Computed values

With r2SCAN+SOC, we obtain for Ga4P2AsSb (R3m) an elastic constant C44 of 40.99 GPa, a Poisson's ratio (Hill average) of 0.237, a Vickers hardness (empirical estimate) of 6.883 GPa, a longitudinal speed of sound in a polycrystal of 5.208 km/s, a transverse speed of sound in a polycrystal of 3.059 km/s and an elastic Debye temperature of 355.5 K. Calculations on rock-salt InP with r2SCAN+SOC yield an elastic constant C44 of 34.50 GPa. With MACE-MPA-0 (machine-learned potential), we obtain for BiAl₄As₂Sb (R3m, #160) an elastic constant C44 of 21.33 GPa. With SevenNet-l3i5+D3(BJ) (machine-learned potential), we obtain for wurtzite CdS (P63mc) an elastic constant C44 of 10.77 GPa, a Poisson's ratio (Hill average) of 0.399, a longitudinal speed of sound in a polycrystal of 3.981 km/s, a transverse speed of sound in a polycrystal of 1.633 km/s and an elastic Debye temperature of 187.5 K. As measured, it has a C44 of 15.04 GPa (wurtzite), a Poisson's ratio of 0.38 (hexagonal, polycrystal, 293 K), a longitudinal speed of sound of 4500 m/s (hexagonal, point group 6mm, single crystal, extensional mode), a transverse speed of sound of 1.8 km/s (300 K) and a Debye temperature of 215 K (wurtzite, calorimetric, low-temperature limit). With TPSS, we obtain for Pt (Fm-3m) an elastic constant C44 of 76.74 GPa, a Poisson's ratio (Hill average) of 0.393, a longitudinal speed of sound in a polycrystal of 4.114 km/s, a transverse speed of sound in a polycrystal of 1.730 km/s and an elastic Debye temperature of 234.4 K. When Pt (Fm-3m) is measured, the C44 is 77 GPa (extrapolated to 0 K), the Poisson's ratio is 0.38 (fcc, commercial purity), the longitudinal speed of sound is 4080 m/s (fcc, 293 K), the transverse speed of sound is 1.67 km/s (polycrystal, 293 K) and the Debye temperature is 225 K (fcc, 298 K). Calculations on ZrO₂ (P4₂/nmc, #137) with rigid-ion Morse (force field) (remark: doubtful: this method may have relaxed the cell to another structure than the given one) yield an elastic constant C44 of 111.2 GPa and a Poisson's ratio (Hill average) of 0.274. Experiment gives it a Poisson's ratio of 0.31 (298 K, partially stabilised with 3 mol% Y2O3). Calculations on Al with WC yield an elastic constant C44 of 34.92 GPa, a Poisson's ratio (Hill average) of 0.333, a longitudinal speed of sound in a polycrystal of 6.721 km/s, a transverse speed of sound in a polycrystal of 3.366 km/s and an elastic Debye temperature of 442.8 K. Measurements on it find a C44 of 28 GPa (fcc), a Poisson's ratio of 0.345 (fcc), a longitudinal speed of sound of 6.36 km/s (polycrystal, commercial purity foil, ultrasonic velocity), a transverse speed of sound of 3.1 km/s (273 K) and a Debye temperature of 398 K (calorimetric, fitted to heat capacity curve). With SevenNet-l3i5 (machine-learned potential), we obtain for Co₃VSi₄ (R3, #146) an elastic constant C44 of 75.34 GPa. Calculations on NiRuTi₂Si₂ (R3̄m, #166) with PET-OMat-S (machine-learned potential) yield an elastic constant C44 of 66.53 GPa, a Poisson's ratio (Hill average) of 0.366, a longitudinal speed of sound in a polycrystal of 5.987 km/s, a transverse speed of sound in a polycrystal of 2.755 km/s and an elastic Debye temperature of 370.3 K. Calculations on ordered Cd₀.₂Hg₀.₈Te (I4̄m2, #119) with PET-OMat-S+D3(BJ) (machine-learned potential) yield an elastic constant C44 of 20.60 GPa, a Poisson's ratio (Hill average) of 0.347, a longitudinal speed of sound in a polycrystal of 2.840 km/s, a transverse speed of sound in a polycrystal of 1.376 km/s and an elastic Debye temperature of 140.6 K. With SevenNet-0 (machine-learned potential), we obtain for Cu₁₀GdSr (P6/mmm, #191) an elastic constant C44 of 34.77 GPa. Calculations on Mo₂Nb₂O₁₁ (R3̄m, #166) with SevenNet-l3i5+D3(BJ) (machine-learned potential) yield an elastic constant C44 of 18.25 GPa and a Poisson's ratio (Hill average) of 0.273. Calculations on ST12 Ge with Tersoff (force field) yield an elastic constant C44 of 22.91 GPa, a Poisson's ratio (Hill average) of 0.229, a Vickers hardness (empirical estimate) of 3.326 GPa, a longitudinal speed of sound in a polycrystal of 3.363 km/s, a transverse speed of sound in a polycrystal of 1.994 km/s and an elastic Debye temperature of 235.5 K. As measured, Ge (Fd-3m) has a Poisson's ratio of 0.278 (close to -s12/s11, cube-axis value), a longitudinal speed of sound of 5400 m/s and a transverse speed of sound of 3.18 km/s (298 K, quasi-isotropic). As measured, Ge (diamond, Fd-3m) has a Vickers hardness of 780 kgf/mm², or 7.65 GPa. As measured, Ge (phase not stated) has a Debye temperature of 374 K (listed as high-temperature value). Calculations on Pb₂RbPBr₂ (P6̄m2, #187) with PET-MAD-S 1.6 (machine-learned potential) yield an elastic constant C44 of 20.49 GPa, a Poisson's ratio (Hill average) of 0.294, a longitudinal speed of sound in a polycrystal of 2.883 km/s, a transverse speed of sound in a polycrystal of 1.558 km/s and an elastic Debye temperature of 162.5 K. With PET-OMat-S (machine-learned potential), we obtain for Cd₄Mg₂S₅Se (P3m1, #156) an elastic constant C44 of 15.77 GPa. With SevenNet-l3i5 (machine-learned potential), we obtain for Nb₂CB (R3̄m, #166) an elastic constant C44 of 240.8 GPa, a Poisson's ratio (Hill average) of 0.269, a longitudinal speed of sound in a polycrystal of 8.293 km/s, a transverse speed of sound in a polycrystal of 4.662 km/s and an elastic Debye temperature of 675.9 K. With GGA-PBEsol, we obtain for ordered Si₀.₅Sn₀.₅ (P6₃mc, #186) an elastic constant C44 of 30.55 GPa, a Poisson's ratio (Hill average) of 0.243, a Vickers hardness (empirical estimate) of 5.795 GPa, a longitudinal speed of sound in a polycrystal of 4.992 km/s, a transverse speed of sound in a polycrystal of 2.909 km/s and an elastic Debye temperature of 320.7 K. Calculations on InGaSSe (P-6m2) with PET-OMAD-S+D3(BJ) (machine-learned potential) yield an elastic constant C44 of 12.73 GPa and a Poisson's ratio (Hill average) of 0.279. With GFN1-xTB (tight binding), we obtain for Al₃P₂As (P3m1, #156) an elastic constant C44 of 29.73 GPa, a Poisson's ratio (Hill average) of 0.287, a Vickers hardness (empirical estimate) of 5.200 GPa, a longitudinal speed of sound in a polycrystal of 6.406 km/s, a transverse speed of sound in a polycrystal of 3.501 km/s and an elastic Debye temperature of 418.3 K. Calculations on Nb₄CN₃ (P3̄m1, #164) with PET-MAD-S 1.6 (machine-learned potential) yield an elastic constant C44 of 176.6 GPa. Calculations on fcc Li with AM05 yield an elastic constant C44 of 12.71 GPa and a Poisson's ratio (Hill average) of 0.300. Experiment gives Li (bcc, Im-3m) a Poisson's ratio of 0.362 (298 K, annealed). Calculations on AgCl (P6₃mc, #186) with MACE-MPA-0+D3(BJ) (machine-learned potential) yield an elastic constant C44 of 0.36 GPa. Calculations on Y2InN3 (P-3m1) with PET-OMat-S+D3(BJ) (machine-learned potential) yield an elastic constant C44 of 85.30 GPa, a Poisson's ratio (Hill average) of 0.258, a longitudinal speed of sound in a polycrystal of 6.573 km/s, a transverse speed of sound in a polycrystal of 3.754 km/s and an elastic Debye temperature of 517.9 K. Calculations on Rb₄PBr (P6̄m2, #187) with PBE+D3(BJ) yield an elastic constant C44 of 8.52 GPa. With MACE-MPA-0 (machine-learned potential), we obtain for TiNb3C2N2 (P-6m2) an elastic constant C44 of 127.1 GPa. With GGA-PBEsol, we obtain for YSb (Fm3̄m, #225) (on the lattice of YAs) an elastic constant C44 of 18.35 GPa. With PET-OMat-S (machine-learned potential), we obtain for Sc3GaN4 (P4/mmm) an elastic constant C44 of 146.3 GPa, a Poisson's ratio (Hill average) of 0.212, a longitudinal speed of sound in a polycrystal of 8.752 km/s, a transverse speed of sound in a polycrystal of 5.290 km/s and an elastic Debye temperature of 778.3 K. With SevenNet-l3i5 (machine-learned potential), we obtain for Ta₂LiNaO₆ (R32, #155) an elastic constant C44 of 75.62 GPa. Calculations on MgHgS2 (P4/mmm) with PET-OMat-S (machine-learned potential) yield an elastic constant C44 of 31.63 GPa, a Poisson's ratio (Hill average) of 0.300, a longitudinal speed of sound in a polycrystal of 4.304 km/s, a transverse speed of sound in a polycrystal of 2.299 km/s and an elastic Debye temperature of 281.6 K. With GFN1-xTB (tight binding), we obtain for Al4P3As (R3m) an elastic constant C44 of 30.86 GPa, a Poisson's ratio (Hill average) of 0.281, a Vickers hardness (empirical estimate) of 5.354 GPa, a longitudinal speed of sound in a polycrystal of 6.605 km/s, a transverse speed of sound in a polycrystal of 3.647 km/s and an elastic Debye temperature of 435.3 K. With MACE-MPA-0 (machine-learned potential), we obtain for ordered Mg₀.₂₅Cd₀.₇₅S (P3m1, #156) an elastic constant C44 of 12.89 GPa. With SevenNet-l3i5 (machine-learned potential), we obtain for ZnCuO₂ (P3m1, #156) an elastic constant C44 of 4.16 GPa and a Poisson's ratio (Hill average) of 0.458.